First-principles data

With PET-OMAD-S (machine-learned potential), we obtain for RbLiSe (P4/nmm) (remark: without LO-TO splitting) a highest Γ-point phonon frequency of 347 cm^-1.
With PBEsol, we obtain for B1 ScSb (under biaxial strain of +1% in the (110) plane) (remark: without LO-TO splitting) a highest Γ-point phonon frequency of 222 cm^-1.
Calculations on TiTaMo2 (Fm-3m) with PET-MAD-S 1.6 (machine-learned potential) (remark: without LO-TO splitting) yield a highest Γ-point phonon frequency of 257 cm^-1.
When LiF (Fm-3m) at ambient pressure is measured, the highest zone-centre phonon is 305.2 cm⁻¹. Calculations on griceite (LiF) (at a pressure of 3 GPa) with PBEsol (remark: without LO-TO splitting) yield a highest Γ-point phonon frequency of 338 cm^-1.
Calculations on MgSiS3 (R-3) with PET-OMAD-S (machine-learned potential) (remark: without LO-TO splitting) yield a highest Γ-point phonon frequency of 465 cm^-1.
With MACE-MPA-0 (machine-learned potential), we obtain for WHfSi (I4mm) (remark: without LO-TO splitting) a highest Γ-point phonon frequency of 247 cm^-1.
With PBEsol, we obtain for K2HgO2 (I4/mmm) (remark: without LO-TO splitting) a highest Γ-point phonon frequency of 615 cm^-1.
Calculations on fluorite-type PtAl2 (Fm-3m) (at 1.5 GPa) with EAM (force field) (remark: without LO-TO splitting) yield a highest Γ-point phonon frequency of 252 cm^-1.
With PBEsol, we obtain for SrGaSnH (P3m1) (remark: without LO-TO splitting) a highest Γ-point phonon frequency of 1192 cm^-1.
Calculations on TiTaVC2 (R3m) with PBEsol (remark: without LO-TO splitting) yield a highest Γ-point phonon frequency of 684 cm^-1.
Experiment gives NbC (Fm-3m) at ambient pressure a zone-centre TO phonon of 567 cm⁻¹ (zone-centre optical mode, TO and LO not distinguished). Calculations on B1 NbC (at a pressure of 2.5 GPa) with PET-OMAD-S (machine-learned potential) (remark: without LO-TO splitting) yield a highest Γ-point phonon frequency of 527 cm^-1.
Calculations on rock-salt HfC with LDA (remark: without LO-TO splitting) yield a highest Γ-point phonon frequency of 461 cm^-1.
Calculations on Al3PAsSb (Imm2) with PET-OMAD-S (machine-learned potential) (remark: without LO-TO splitting) yield a highest Γ-point phonon frequency of 397 cm^-1.
With LDA, we obtain for RbLiO (P4/nmm) (remark: without LO-TO splitting) a highest Γ-point phonon frequency of 580 cm^-1.
In experiments on SiC (F-43m), the highest zone-centre phonon is 797.5 cm⁻¹ (3C (zinc blende), 292 K, FTIR reflectance). With PBE, we obtain for beta-SiC (remark: without LO-TO splitting) a highest Γ-point phonon frequency of 775 cm^-1.
Experiment gives MgSiO3 (R-3) at ambient pressure a highest zone-centre phonon of 802 cm⁻¹ (powder, 293 K, Raman spectroscopy). With PET-OMAD-S (machine-learned potential), we obtain for akimotoite (MgSiO3) (R-3) (at a pressure of 12 GPa) (remark: without LO-TO splitting) a highest Γ-point phonon frequency of 830 cm^-1.
When CuAlO2 (R-3m) is measured, the highest zone-centre phonon is 767 cm⁻¹ (delafossite, powder, Raman spectroscopy). Calculations on delafossite CuAlO2 (R-3m) with rigid-ion Morse (force field) (remark: without LO-TO splitting) yield a highest Γ-point phonon frequency of 944 cm^-1.
With PET-MAD-S 1.6 (machine-learned potential), we obtain for SbAl2P2As (P3m1) (remark: without LO-TO splitting) a highest Γ-point phonon frequency of 454 cm^-1.
Calculations on InAlP2 (P3m1) with PBEsol (remark: without LO-TO splitting) yield a highest Γ-point phonon frequency of 411 cm^-1.
With PBEsol, we obtain for CdBeSSe (R3m) (remark: without LO-TO splitting) a highest Γ-point phonon frequency of 582 cm^-1.
In the lab, GaSb (F-43m) shows a highest zone-centre phonon of 226 cm⁻¹ (by Raman scattering, on a bulk sample). With PBEsol, we obtain for zinc-blende GaSb (at a pressure of 2 GPa) (remark: without LO-TO splitting) a highest Γ-point phonon frequency of 232 cm^-1.
Measurements on ZnAl2O4 (Fd-3m) find a highest zone-centre phonon of 758 cm⁻¹ (single crystal, Raman). Calculations on gahnite (ZnAl2O4) with PBEsol (remark: without LO-TO splitting) yield a highest Γ-point phonon frequency of 754 cm^-1.
Calculations on gamma-TiAl (P4/mmm) (at a pressure of 5 GPa) with LDA (remark: without LO-TO splitting) yield a highest Γ-point phonon frequency of 342 cm^-1.
With PET-OMAD-S (machine-learned potential), we obtain for Li3Ga2 (R-3m) (remark: without LO-TO splitting) a highest Γ-point phonon frequency of 393 cm^-1.
Calculations on CaPd2As2 (I4/mmm) with PBEsol (remark: without LO-TO splitting) yield a highest Γ-point phonon frequency of 251 cm^-1.
Calculations on B2 RuGa (Pm-3m) (+2% biaxial strain in the (110) plane) with PET-MAD-S 1.6 (machine-learned potential) (remark: without LO-TO splitting) yield a highest Γ-point phonon frequency of 222 cm^-1.
With PBEsol, we obtain for GaAlN2 (R-3m) (remark: without LO-TO splitting) a highest Γ-point phonon frequency of 683 cm^-1.
With PET-OMAD-S (machine-learned potential), we obtain for KSnP (P63mc) (remark: without LO-TO splitting) a highest Γ-point phonon frequency of 302 cm^-1.
As measured, unstrained PbSe (Fm-3m) has a zone-centre TO phonon of 44 cm⁻¹ (300 K). Calculations on rock-salt PbSe (Fm-3m) (-2.4% biaxial strain in the (001) plane) with PET-MAD-S 1.6 (machine-learned potential) (remark: without LO-TO splitting) yield a highest Γ-point phonon frequency of 74 cm^-1.
With PBEsol, we obtain for TiAgAl2 (P4/mmm) (remark: without LO-TO splitting) a highest Γ-point phonon frequency of 337 cm^-1.
With PET-OMAD-S (machine-learned potential), we obtain for γ-MoC (P-6m2) (at 5 GPa) (remark: without LO-TO splitting) a highest Γ-point phonon frequency of 604 cm^-1.
With PET-OMAD-S (machine-learned potential), we obtain for HgZnTe2 (P3m1) (remark: without LO-TO splitting) a highest Γ-point phonon frequency of 171 cm^-1.